InGaAlN3 (P3m1) was studied in RPBE, where its m_e* equals 0.15 m_0.

Within PBEsol, 3R-CuAlO2 is found to have a m_e* of 0.68 m_0.

ZnTe (F-43m) (+3% uniaxial strain along [111], other dimensions held) was studied in PBE+D3, where its m_e* equals 0.08 m_0. As measured, unstrained ZnTe (F-43m) has an electron mass of 0.13 m_e.

Within GFN1-xTB (tight binding), zinc-blende SiC (ε_[001] = -2%, uniaxial) (remark: doubtful: the result may have an error that comes from the set-up or the analysis) is found to have a m_e* of 0.44 m_0. Experiment gives unstrained SiC (3C, F-43m) an electron mass of 0.32 m_e (conductivity).

GaBP2 (P3m1) was studied in LDA (remark: doubtful: the gap is so narrow that the bands may be inverted), where its m_e* equals 0.32 m_0.

wurtzite ZnO (P63mc) (-0.75% biaxial strain in the (0001) plane) was studied in GLLB-SC, where its m_e* equals 0.24 m_0. When unstrained ZnO (hexagonal (C6v), P63mc) is measured, the electron mass is 0.28 m_e (single crystal).

Within r2SCAN, rock-salt BaS (Fm-3m) ((111)-plane biaxial strain: +1.5%, cell clamped out of plane) is found to have a m_e* of 0.45 m_0.

zinc-blende InP (F-43m) (ε_[110] = +2.4%, uniaxial) was studied in PBE, where its m_e* equals 0.03 m_0. Experimentally, unstrained InP (cubic, F-43m) has an electron mass of 0.08 m_e.